Calculated properties

With derived from a Pourbaix diagram (r2SCAN, with tabulated energies of ions and oxides), we obtain for orthorhombic Fe24AsSe3S20 in Cmm2 a largest driving force per Fe atom to decompose in water at pH 0 from −0.2 to 0.2 V of 0.90 eV.